formula & space group & system & theory & remark & result & measured \\
\hline
HfRuSi & P-6m2 & - & PBEsol & - & mean density of states in a window of roughly ±0.4 eV centred on E$_{F}$ 0.679 states/eV per atom; Hill-averaged shear modulus G$_{H}$ 66.82 GPa; Young's modulus (Voigt–Reuss–Hill average) 180.4 GPa; elastic constant C$_{11}$ 336.9 GPa; elastic constant C$_{12}$ 233.8 GPa; elastic constant C$_{13}$ 102.2 GPa & - \\
Ni3GaTe2 & - & sheet, two layers, parallel, Te over Te & r2SCAN+rVV10 & - & workfunction 4.41 eV & - \\
Ta$_{2}$V & P4/mmm & - & HSE06 & - & mean density of states in a window of roughly ±0.4 eV centred on E$_{F}$ 1.180 states/eV per atom & - \\
BiCaNSr$_{2}$ & P4/mmm & - & SCAN & doubtful: it includes the strain energy of another functional's geometry & formation enthalpy -1.08 eV atom⁻¹ & - \\
AsB$_{2}$P & Pmc2$_{1}$ & - & PBEsol+D3(BJ) & doubtful: it includes the strain energy of another functional's geometry & formation enthalpy -0.22 eV atom⁻¹ & - \\
Li$_{2}$S$_{3}$W & R-3c & - & r2SCAN & - & volume 15.2 Å3/atom & - \\
Cd$_{3}$La & Fm-3m & - & HSE06 & - & mean density of states in a window of roughly ±0.4 eV centred on E$_{F}$ 0.336 states/eV per atom & - \\
MnTiW & I4mm & - & SCAN+rVV10 & - & mean density of states in a window of roughly ±0.4 eV centred on E$_{F}$ 0.451 states/eV per atom & - \\
MgP$_{2}$ & I4$_{1}$22 & - & HSEsol & - & volume 21.0 Å3/atom & - \\
ScN & P42/mnm & - & r2SCAN & - & directional harmonic mean hole mass ⟨1/m$_{h}$*⟩⁻¹ 1.842 mₑ; median of the optical transition energies 6.191 eV & - \\
Ba$_{2}$Cd & I4/mmm & - & PET-OMAD-S (machine-learned potential) & - & volume 43.7 Å3/atom & volume 46.23 Å³/atom (diffraction) \\
anatase O$_{2}$Ti & - & - & r2SCAN & - & volume 11.5 Å3/atom & volume 11.36 Å³/atom (diffraction) \\
AlHfInTi & P4mm & - & PET-OMat-S (machine-learned potential) & - & Hill-averaged shear modulus G$_{H}$ 53.91 GPa; Young's modulus (Voigt–Reuss–Hill average) 136.9 GPa; elastic constant C$_{11}$ 178.1 GPa; elastic constant C$_{12}$ 60.59 GPa; elastic constant C$_{13}$ 64.29 GPa; elastic constant C$_{33}$ 158.9 GPa & - \\
W2B3 & Cmcm & - & r2SCAN+SOC & - & mean density of states in a window of roughly ±0.4 eV centred on E$_{F}$ 0.373 states/eV per atom & - \\
CCdN$_{2}$ & R-3m & - & r2SCAN+D3(BJ) & - & strong-absorption onset (α = 10 μm⁻¹) 4.411 eV; optical reflectivity at a wavelength of 589 nm 13.32 %; 589 nm refractive index 2.150; optical constant k at λ = 589 nm 0.000; 193 nm refractive index 1.984; optical constant k at λ = 193 nm 1.248 & - \\
CsBiS2 & R3m & - & HSE06 & - & directional harmonic mean hole mass ⟨1/m$_{h}$*⟩⁻¹ 1.520 mₑ & - \\